[LDA] CrGa4 (space group C2/m), +2% biaxial strain in the (001) plane: magnetic moment = 0.00 μB per atom
[BLYP] manganese selenide (MnSe) (space group R-3m), 2 GPa: magnetic moment = 0.00 μB per atom
[PBEsol] NbMn2Al (space group Fm-3m), biaxial ε∥ = +0.5%, (001) plane: magnetic moment = 0.50 μB per atom
[PBE] AuMnC2O6 (space group R-3): magnetic moment = 0.40 μB per atom
[RPBE] SrCaRuO4 (space group I4mm) (remark: doubtful): magnetic moment = 0.03 μB per atom
[PBEsol] Ti4Co5Ni (space group P4/mmm): magnetic moment = 0.08 μB per atom
[WC] Co2PdNi3 (space group P3m1), biaxial ε∥ = -4.5%, (0001) plane: magnetic moment = 0.91 μB per atom
[HSE06] NaV2S4 (space group P2/m), constrained to the NaCr2S4 lattice: magnetic moment = 0.43 μB per atom
[PBEsol] NaKMnF4 (space group I4mm): magnetic moment = 0.71 μB per atom
[PBE+U] Na4AuFeO5 (space group Cmcm): magnetic moment = 0.00 μB per atom
[MS2] TaVSe5 (space group P2/m): magnetic moment = 0.05 μB per atom
[PBE] YMoSe3 (space group P3m1), biaxial ε∥ = +1.2%, (0001) plane: magnetic moment = 0.29 μB per atom
[PBEsol] ScFeBC (space group P4mm): magnetic moment = 0.37 μB per atom
[rSCAN] CoNiSi (space group F-43m), constrained to the PtNiSi lattice: magnetic moment = 0.73 μB per atom
[PBEsol] Cu4Mn4PAs3 (space group Amm2), -2% biaxial strain in the (001) plane (remark: not the ground state; doubtful): magnetic moment = 0.78 μB per atom
[LDA] manganese chloride (MnCl2) (space group C2/m), +2.25% [100]/[010] shear strain: magnetic moment = 0.00 μB per atom
[PBEsol] iron monoaluminide (FeAl) (space group Pm-3m), biaxial ε∥ = -1%, (110) plane: magnetic moment = 0.35 μB per atom
[PBE] Ti4NiCu3Al4 (space group Pm), biaxial ε∥ = +0.75%, (001) plane: magnetic moment = 0.35 μB per atom
[PBEsol] SRO (SrRuO3) (space group I4/mcm), +3.6% uniaxial strain parallel to [100]: magnetic moment = 0.30 μB per atom; vs measured: unstrained SrRuO3 (orthorhombic distorted perovskite (GdFeO3 type), Pnma): saturation moment per atom 0.28 μB (high-field magnetization)
[PBE] NbVO4 (space group I4_1md), under uniaxial strain of -4.5% in the [001] direction, other dimensions fixed: magnetic moment = 0.30 μB per atom
[r²SCAN] CdMnO2 (space group R-3m), biaxial ε∥ = -2.4%, (0001) plane: magnetic moment = 1.25 μB per atom
[PBE+U] Ba2SrNi2O5 (space group Immm): magnetic moment = 0.00 μB per atom
[PBE] cobalt aluminide (CoAl) (space group Pm-3m), constrained to the RhAl lattice: magnetic moment = 0.03 μB per atom
[r2SCAN+rVV10] inverse trirutile iron tellurate, ferromagnetic (100) sheets with alternating magnetization: magnetic moment = 0.00 μB per atom